Simulation summary

crystal & space group & measured & theory & calculated band gap [eV] \\
\hline
K3LiCr2Cl9 & P-3m1 & - & HSE & 0.6 \\
AgBiOSe & P4/nmm & band gap = 0.96 eV (powder, optical characterization) & HSE & 1.1 \\
Bi$_{2}$FeHf$_{4}$ & No. 140 & - & r²SCAN & 0.0 \\
AlGa$_{2}$InSe$_{6}$ & No. 15 & - & HSE & 1.1 \\
CsSrYCl6 & P312 & - & HSE & 6.9 \\
Fe$_{2}$O$_{4}$B & No. 26 & - & HSE & 0.8 \\
Rb$_{2}$MoO$_{4}$ (rubidium molybdate) & No. 12 & - & GW (G₀W₀@r²SCAN) & 7.4 \\
Ca2FeSbO6 & I4/m & - & HSE & 3.5 \\
MoTlLiF$_{6}$ & No. 5 & - & HSE & 2.3 \\
Pd3Se4 & R-3m & - & r²SCAN+rVV10 & 0.0 \\
GaInNa$_{2}$Br$_{4}$ & No. 10 & - & HSE & 3.0 \\
PdIrRhTa & No. 47 & - & r²SCAN & 0.0 \\
La$_{2}$CBr$_{2}$ & No. 166 & - & HSE & 1.1 \\
cesium silver bismuth chloride double perovskite & - & band gap = 2.77 eV (cubic double perovskite, powder, optical absorption) & HSE & 2.8 \\
Al$_{3}$BC$_{3}$ & No. 194 & - & r²SCAN & 2.1 \\
UBa$_{4}$S$_{6}$ & No. 167 & - & HSE & 2.7 \\
C14H8AgN3O3 & P-1 & - & HSE & 2.8 \\
Sr$_{4}$SbS$_{2}$ & No. 63 & - & HSE & 0.7 \\
Rb$_{2}$BaPt$_{2}$C$_{8}$N$_{8}$ & No. 123 & - & HSE & 2.8 \\
Pd$_{12}$VY$_{3}$ & No. 123 & - & r²SCAN & 0.0 \\
Sn2BiKF8 & P2/m, no. 10 & - & HSE & 4.0 \\
Rb$_{6}$PoO$_{6}$ & No. 148 & - & HSE & 2.5 \\
Co$_{2}$Ca$_{2}$SiC & No. 71 & - & r²SCAN & 0.0 \\
GeAt$_{2}$ & No. 166 & - & r²SCAN+rVV10 & 1.4 \\